DFT results

When Cu2CdPbTe4 (I-42m) is calculated with HSE, the calculated band gap Eg is 0.0 eV. We ran HSE on intermetallic MoAu₅ (P2/m) (-0.8% equibiaxial strain in (001)) and found that its electronic density of states near the Fermi level (within about 0.4 eV) is 0.328 states/eV per atom and its highest spin moment of any atom is 2.741 μB. When Ge1 S2 Sn1 (R3̄m) is calculated with GGA-PBEsol, the average volume per atom is 21 A^3/atom. We ran DFT-LDA on intermetallic CaTi₂In₄ (I4/mmm) and found that its electronic density of states near the Fermi level (within about 0.2 eV) is 0.867 states/eV per atom. When RuCo4Ni3 (Pmm2) is calculated with r²SCAN, the magnetic moment is 1.3 μ_B/atom. When HfAlGe (hafnium aluminum germanide) (Cmcm) (-1.5% equibiaxial strain in (001)) is calculated with DFT-LDA, the average volume per atom is 17 A^3/atom. When La₂Co₂Ge (lanthanum cobalt germanide) (R3̄m) is calculated with MACE-MPA-0 (machine-learned potential), the wavenumber of the lowest-lying optical phonon at the Brillouin zone centre (negative if imaginary) is 61.46 cm^-1. When RhC6N6H3 (P-31m) (+1.2% biaxial strain in the (0001) plane) is calculated with HSE, the lattice parameter a is 6.794 Å, the lattice constant c is 5.581 Å, the density ρ is 1.950 g cm⁻³, the mean NN distance is 1.224 Å, the minimum first-shell coordination distance d_min of C is 1.149 Å and the distance from C to its farthest first-shell neighbor is 1.149 Å. In experiments on unstrained RhC6N6H3 (trigonal, P-31m), a = 6.56, c = 5.89 Å. We ran r²SCAN on As5 B6 Sb1 (Cm) (-2% equibiaxial strain in (001)) and found that its calculated Eg (direct) is 1.387 eV. We ran HSE12s on intermetallic Rh₃Ni₅ (I4̄m2) (remark: doubtful: the cell isn't fully relaxed) and found that its calculated band gap Eg is 0.0 eV. We ran HSE on Al5P2As3 (I-4m2) and found that its calculated band gap Eg is 2.1 eV. We ran r²SCAN on intermetallic Rb₂CaMgBi₂ (P4̄m2) and found that its compression modulus is 19 GPa. We ran vdW-DF-cx on B2 Ba2 Cd1 O6 (R3̄m) (remark: without LO-TO splitting) and found that its highest-frequency Γ mode without LO–TO splitting is 1189 cm^-1. We ran GGA-PBEsol on rock-salt BaO (Fm-3m) (+4.5% shear strain between [001] and [110]) and found that its strain-induced change in total energy is 4.595 meV per atom and its τ_shear is 1.563 GPa. When intermetallic ZrIr₇ (Fm3̄m) (uniaxial strain ε = +1% along [110]) is calculated with PET-OMat-S (machine-learned potential), the strain-induced change in total energy is 2.076 meV per atom and the longitudinal stress in uniaxial tension (+) or compression (−) is 4.372 GPa. We ran GGA-PBEsol on Ni8PdAuSn2 (P-1) (at 2.5 GPa) and found that its electronic density of states near the Fermi level (within about 0.4 eV) is 1.281 states/eV per atom. We ran AM05 on RuO₂ (ruthenium oxide) (P4₂/mnm) (+1% biaxial strain parallel to (110), zero out-of-plane strain) and found that its calculated band gap Eg is 0.0 eV. Experimentally, unstrained RuO2 (P42/mnm) has a band gap of 0 eV (a metal, no gap). We ran r²SCAN on intermetallic Fe₅CoPd₂Ni₂ (P4/mmm) (+1% equibiaxial strain in (001)) and found that its magnetic moment is 2.0 μ_B/atom. We ran GGA-PBEsol on Nd₂FeNiO₆ (neodymium iron nickel oxide) (P4/mmm) and found that its magnetic moment is 1.0 μ_B/atom. When UBi₂O₆ (uranium bismuth oxide) (P3̄m1) is calculated with r²SCAN, the mh* (harmonic average over directions) is 1.407 mₑ. When Ge1 Li2 Se4 Sn1 (Cm) is calculated with SCAN+rVV10 (remark: doubtful: it includes the strain energy of another functional's geometry), the formation energy per atom is -0.7 eV/atom. When SrCu₂O₂ (strontium copper oxide) (I4₁/amd) (+1.5% equibiaxial strain in (100)) is calculated with GGA-PBEsol, the electron effective mass is 0.29 mₑ. We ran r2SCAN+D3(BJ) on C₁₆H₄F₁₀N₄ (P1̄) (remark: doubtful) and found that its mh* (harmonic average over directions) is 2.705 mₑ. When Cu2TiSeTe2 (Cmc21) (-1% uniaxial strain along [010]) is calculated with r²SCAN, the average volume per atom is 21 A^3/atom.